In the lab, CuInO2 (R-3m) shows a volume of 13.60 Å³/atom (diffraction). MACE-MPA-0+D3(BJ) (machine-learned potential) gives delafossite CuInO$_2$ a volume of 14 Å³/atom. In experiments on unstrained CuI (P63mc), the volume is 28.51 Å³/atom (diffraction). GFN1-xTB (tight binding) predicts that wurtzite CuI (P63mc) (+1.6% uniaxial strain along [0001]) has a volume of 30 Å³/atom. PBE gives C$_2$Cd$_2$Co$_3$Ni$_3$ (P4mm, tetragonal) ((110) plane strained biaxially by +1%) a volume of 12 Å³/atom. When Te (P3121) is measured, the volume is 33.99 Å³/atom (diffraction). PBEsol predicts that trigonal Te (P3121) has a volume of 32 Å³/atom. PBEsol predicts that SiWO5 (I4mm) (at 8 GPa) has a volume of 14 Å³/atom. SevenNet-l3i5 (machine-learned potential) predicts that Mg$_8$S$_7$Se (P3m1, trigonal) has a volume of 24 Å³/atom. PBEsol predicts that HfO$_8$TiV$_2$ (C222, orthorhombic) has a volume of 12 Å³/atom. Experiment gives Si2N2O (Cmc21) at ambient pressure a volume of 11.70 Å³/atom (diffraction). PET-OMAD-S (machine-learned potential) predicts that Si2N2O (Cmc21) (at 10 GPa) has a volume of 11 Å³/atom. Experimentally, BaO3Zr (Pm-3m) has a volume of 14.73 Å³/atom (diffraction). r2SCAN predicts that cubic BaO$_3$Zr has a volume of 15 Å³/atom. PBEsol predicts that Ge$_2$MgO$_6$Zn (Cm, monoclinic) has a volume of 11 Å³/atom. PBE predicts that HfTaC2 (P4/mmm) (at 20 GPa) has a volume of 11 Å³/atom. When GaLiO4Si (R3) is measured, the volume is 11.64 Å³/atom (diffraction). PET-MAD-S 1.6+D3(BJ) (machine-learned potential) predicts that GaLiO$_4$Si (C2/m, monoclinic) has a volume of 9 Å³/atom. In the lab, ClCsO3 (R3m) shows a volume of 19.67 Å³/atom (298 K, diffraction). PBE gives ClCsO$_3$ (Pmn2$_1$, orthorhombic) a volume of 21 Å³/atom. r2SCAN gives GeSi (Cm, monoclinic) a volume of 21 Å³/atom. Experiment gives Fe3Si (Fm-3m) a volume of 11.24 Å³/atom (diffraction). PBEsol gives Fe$_3$Si (Pm$\bar{3}$m, cubic) a volume of 11 Å³/atom. PBE+D3(BJ) predicts that BrIn$_2$P (Pmn2$_1$, orthorhombic) has a volume of 30 Å³/atom. BLYP gives NbSi$_4$TiW$_2$ (Pmm2, orthorhombic) (remark: doubtful: it relaxed to a cell whose proportions differ from the given one's by over 8%) a volume of 16 Å³/atom. In experiments on ZrFe2 (Fd-3m), the volume is 14.83 Å³/atom (diffraction). r2SCAN predicts that C15 ZrFe2 (Fd-3m) has a volume of 15 Å³/atom. LAK gives AsBInSb (R3m, rhombohedral) a volume of 24 Å³/atom. PBE gives Hf$_2$N$_4$TiV (P2/m, monoclinic) ((001) plane strained biaxially by -1.6%) a volume of 10 Å³/atom. LAK predicts that AlCu$_3$ (Pmmm, orthorhombic) has a volume of 13 Å³/atom. PET-OMat-S (machine-learned potential) predicts that AuGaOTe (R3m, rhombohedral) (at 2 GPa) has a volume of 19 Å³/atom. PBEsol gives InAlN2 (I-42d) a volume of 13 Å³/atom. PBEsol gives RuTiS4 (Cmmm) a volume of 18 Å³/atom. As measured, unstrained Ga2O3 (C2/m) has a volume of 10.44 Å³/atom (273 K, diffraction). PBE gives α-Ga$_2$O$_3$ (R$\bar{3}$c, rhombohedral) ((11$\bar{2}$0) plane strained biaxially by -0.5%) a volume of 10 Å³/atom. PET-OMAD-S+D3(BJ) (machine-learned potential) gives Mo2S3Se (P3m1) a volume of 17 Å³/atom. rVV10 predicts that BrMnN (P$\bar{6}$m2, hexagonal) (at 4 GPa) (remark: not the ground state) has a volume of 17 Å³/atom. CHGNet 0.3.0+D3(BJ) (machine-learned potential) predicts that AlGa$_6$InP$_8$ (Pm, monoclinic) (uniaxially strained by +0.8% along [010]) has a volume of 21 Å³/atom. PBE predicts that TaVW$_2$ (P2/m, monoclinic) has a volume of 16 Å³/atom. MACE-MPA-0 (machine-learned potential) predicts that HfO$_8$TiZr$_2$ (Amm2, orthorhombic) has a volume of 11 Å³/atom. PET-OMat-S (machine-learned potential) gives CrMoTe$_6$ (Fm$\bar{3}$m, cubic) a volume of 38 Å³/atom. r2SCAN+D3(BJ) gives H (I4/mmm, tetragonal) (remark: doubtful: it relaxed to a cell whose proportions differ from the given one's by over 8%) a volume of 9 Å³/atom.